zincblende GaP, on the lattice of AlP; DFT-PBE; average high-frequency dielectric constant: 10.63; long-wavelength refractive index n<sub>∞</sub> averaged over polarisation directions: 3.261; birefringence (n<sub>e</sub> − n<sub>o</sub>): 0.000 [expt.: unstrained GaP (F-43m): electronic permittivity 9.11, refractive index 3.32]
zincblende GaN; DFT-PBEsol; average high-frequency dielectric constant: 6.195; long-wavelength refractive index n<sub>∞</sub> averaged over polarisation directions: 2.489; birefringence (n<sub>e</sub> − n<sub>o</sub>): 0.000 [expt.: electronic permittivity 5.35 (zinc blende, single crystal, 300 K), refractive index 2.3 (zincblende, at 1550 nm)]